Relaxed structures from a DFT study of Zn on Mo's site in MoS2 (R3m)

They can include metastable forms and reference structures, such as a clean host or a free molecule. Learned potentials proposed many of the starting structures, and made any amorphous part.

A periodic cell (Mo15S32Zn), relaxed in DD-RSH-CAM with forces of up to 0.10 eV/Å left:
48
Lattice="6.3508 -3.6667 -6.1949 0 7.3333 -6.1949 6.3508 3.6667 6.1949" pbc="T T T"
S 6.348 -1.645 -7.764
S 6.349 3.68 -7.75
S 7.898 6.396 -7.751
S 11.028 6.365 -7.756
S 4.76 0.993 -7.745
S 7.958 0.97 -7.739
S 3.177 3.662 -7.736
S 1.628 6.381 -7.721
S 4.775 6.413 -7.732
Zn 6.327 -3.576 -6.163
Mo 4.798 -0.802 -6.208
Mo 7.947 -0.83 -6.196
Mo 3.173 1.843 -6.2
Mo 6.358 1.872 -6.201
Mo 4.775 4.577 -6.2
Mo 7.926 4.576 -6.204
Mo 9.485 7.231 -6.212
Mo 3.19 7.267 -6.184
S 4.76 0.988 -4.658
S 7.957 0.975 -4.657
S 3.187 3.653 -4.656
S 6.354 3.681 -4.654
S 9.526 3.655 -4.666
S 4.791 6.407 -4.656
S 7.909 6.395 -4.655
S 6.346 -1.635 -4.627
S 1.657 6.36 -4.635
S 11.026 6.363 -4.649
S 3.147 1.826 -1.514
S 6.361 1.829 -1.55
S 9.582 1.811 -1.518
S 4.777 4.556 -1.538
S 7.948 4.558 -1.543
S 3.177 7.317 -1.541
S 6.355 7.3 -1.543
Mo 6.356 0.012 -0.004
Mo 4.776 2.724 0
Mo 7.952 2.727 -0.006
Mo 3.192 5.502 -0.004
Mo 6.366 5.473 -0.003
Mo 4.779 8.188 -0.008
Mo 7.943 8.211 0.004
S 3.15 1.833 1.523
S 6.369 1.829 1.544
S 9.585 1.807 1.494
S 4.778 4.557 1.536
S 7.951 4.555 1.535
S 6.349 7.3 1.535

A periodic cell (Mo15S32Zn), relaxed in DD-RSH-CAM:
48
Lattice="6.3508 -3.6667 -6.1949 0 7.3333 -6.1949 6.3508 3.6667 6.1949" pbc="T T T"
S 6.362 -1.679 -7.753
S 10.997 6.345 -7.752
S 7.893 6.393 -7.755
S 4.762 0.977 -7.742
S 7.954 0.962 -7.744
S 9.502 3.639 -7.746
S 3.188 3.662 -7.739
S 6.345 3.677 -7.747
S 1.638 6.385 -7.736
S 4.777 6.416 -7.737
Zn 6.324 -3.62 -6.162
Mo 4.81 -0.824 -6.203
Mo 7.968 -0.837 -6.197
Mo 3.176 1.841 -6.2
Mo 6.358 1.865 -6.201
Mo 11.066 4.523 -6.2
Mo 1.627 4.56 -6.192
Mo 4.773 4.581 -6.2
Mo 7.921 4.575 -6.202
Mo 9.46 7.246 -6.211
Mo 3.22 7.317 -6.191
S 4.761 0.974 -4.658
S 7.954 0.965 -4.654
S 9.5 3.638 -4.654
S 3.196 3.656 -4.655
S 6.348 3.678 -4.657
S 4.788 6.412 -4.655
S 6.361 -1.671 -4.637
S 10.989 6.338 -4.642
S 1.663 6.369 -4.628
S 7.901 6.393 -4.649
S 3.175 1.839 -1.524
S 6.369 1.833 -1.544
S 9.58 1.81 -1.521
S 4.781 4.573 -1.54
S 7.946 4.568 -1.542
S 6.356 7.332 -1.528
Mo 6.361 0.004 -0.004
Mo 4.783 2.744 -0.002
Mo 7.961 2.736 -0.006
Mo 3.184 5.499 -0.006
Mo 6.365 5.489 -0.002
S 3.177 1.843 1.524
S 6.374 1.832 1.537
S 9.582 1.805 1.501
S 4.781 4.574 1.536
S 7.948 4.564 1.536
S 6.353 7.331 1.524

A periodic cell (Mo15S32Zn, charge -1, net moment 1 μB), relaxed in DD-RSH-CAM:
48
Lattice="6.3508 -3.6667 -6.1949 0 7.3333 -6.1949 6.3508 3.6667 6.1949" pbc="T T T"
S 6.354 -1.697 -7.754
S 4.762 0.964 -7.747
S 7.946 0.962 -7.746
S 3.202 3.652 -7.741
S 6.353 3.672 -7.748
S 9.505 3.65 -7.743
S 1.669 6.371 -7.732
S 4.796 6.403 -7.744
S 7.909 6.403 -7.746
S 11.034 6.368 -7.743
Zn 6.356 -3.644 -6.173
Mo 4.766 -0.836 -6.203
Mo 7.943 -0.837 -6.201
Mo 3.181 1.836 -6.2
Mo 6.354 1.857 -6.203
Mo 1.644 4.544 -6.193
Mo 11.065 4.544 -6.199
Mo 4.785 4.576 -6.199
Mo 7.924 4.576 -6.201
Mo 3.246 7.291 -6.193
Mo 9.463 7.291 -6.2
S 4.764 0.962 -4.655
S 7.945 0.963 -4.655
S 3.209 3.645 -4.653
S 9.502 3.648 -4.655
S 6.355 3.67 -4.656
S 7.91 6.401 -4.65
S 6.354 -1.697 -4.647
S 1.688 6.358 -4.638
S 4.803 6.4 -4.648
S 11.027 6.362 -4.647
S 3.156 1.828 -1.518
S 6.353 1.832 -1.541
S 9.55 1.831 -1.522
S 4.77 4.577 -1.54
S 7.937 4.578 -1.54
S 6.355 7.344 -1.524
Mo 6.355 0.002 -0.003
Mo 4.768 2.745 -0.002
Mo 7.94 2.746 -0.004
Mo 3.177 5.502 -0.005
Mo 6.354 5.495 -0.002
S 3.155 1.832 1.515
S 6.355 1.832 1.537
S 9.553 1.831 1.51
S 4.769 4.577 1.536
S 7.94 4.577 1.535
S 6.353 7.343 1.519

A periodic cell (Mo15S32Zn, charge +1, net moment 3 μB), relaxed in DD-RSH-CAM with forces of up to 0.12 eV/Å left:
48
Lattice="6.3508 -3.6667 -6.1949 0 7.3333 -6.1949 6.3508 3.6667 6.1949" pbc="T T T"
S 6.37 -1.657 -7.758
S 9.492 3.638 -7.757
S 3.193 3.659 -7.75
S 7.904 6.396 -7.756
S 4.757 0.977 -7.739
S 7.954 0.976 -7.746
S 6.345 3.682 -7.739
S 11.029 6.331 -7.735
S 1.615 6.381 -7.706
Zn 6.304 -3.577 -6.177
Mo 4.806 -0.822 -6.199
Mo 7.97 -0.824 -6.199
Mo 3.174 1.842 -6.197
Mo 6.355 1.865 -6.198
Mo 1.63 4.518 -6.197
Mo 11.058 4.501 -6.202
Mo 4.766 4.59 -6.199
Mo 7.929 4.584 -6.2
Mo 3.242 7.327 -6.195
Mo 9.46 7.257 -6.202
S 4.757 0.976 -4.654
S 7.956 0.975 -4.651
S 6.347 3.683 -4.659
S 11.021 6.324 -4.657
S 1.627 6.374 -4.675
S 6.371 -1.654 -4.636
S 9.496 3.639 -4.643
S 3.196 3.659 -4.643
S 4.788 6.411 -4.647
S 7.904 6.395 -4.641
S 4.782 -0.92 -1.553
S 3.178 1.839 -1.53
S 6.37 1.833 -1.544
S 9.579 1.807 -1.521
S 4.776 4.568 -1.541
S 7.947 4.561 -1.539
S 6.352 7.309 -1.531
Mo 6.362 0.002 -0.004
Mo 4.781 2.742 -0.003
Mo 7.964 2.732 -0.004
Mo 3.185 5.503 -0.004
Mo 6.362 5.475 -0.002
S 3.18 1.842 1.525
S 6.372 1.832 1.537
S 9.576 1.805 1.512
S 4.776 4.568 1.537
S 7.948 4.559 1.537
S 6.35 7.312 1.522

A periodic cell (Mo15S32Zn, charge +1, net moment 1 μB), relaxed in DD-RSH-CAM:
48
Lattice="6.3508 -3.6667 -6.1949 0 7.3333 -6.1949 6.3508 3.6667 6.1949" pbc="T T T"
S 6.354 -1.652 -7.762
S 11.035 6.365 -7.754
S 4.755 0.977 -7.739
S 7.954 0.977 -7.739
S 3.19 3.65 -7.738
S 6.352 3.678 -7.747
S 1.671 6.368 -7.749
S 4.792 6.405 -7.743
S 7.912 6.404 -7.744
Zn 6.347 -3.595 -6.176
Mo 4.782 -0.823 -6.199
Mo 7.928 -0.824 -6.199
Mo 6.355 1.866 -6.198
Mo 1.615 4.54 -6.197
Mo 4.779 4.581 -6.199
Mo 7.929 4.579 -6.2
Mo 3.22 7.267 -6.199
Mo 9.489 7.264 -6.204
S 4.754 0.977 -4.655
S 7.957 0.977 -4.655
S 3.193 3.65 -4.657
S 9.517 3.649 -4.657
S 6.354 3.681 -4.652
S 4.795 6.404 -4.652
S 7.914 6.403 -4.654
S 6.355 -1.648 -4.63
S 1.683 6.36 -4.637
S 11.025 6.356 -4.636
S 3.146 1.823 -1.521
S 6.355 1.832 -1.55
S 9.563 1.821 -1.523
S 4.772 4.561 -1.543
S 7.938 4.56 -1.542
S 3.167 7.316 -1.545
S 6.354 7.312 -1.536
Mo 6.354 0.013 -0.003
Mo 4.77 2.734 -0.002
Mo 7.943 2.731 -0.002
Mo 3.19 5.501 -0.004
Mo 6.356 5.478 -0.003
Mo 9.519 5.5 -0.003
Mo 4.741 8.205 -0.005
S 3.147 1.823 1.515
S 6.356 1.831 1.544
S 9.564 1.819 1.513
S 4.773 4.56 1.54
S 7.938 4.559 1.539
S 6.353 7.315 1.526
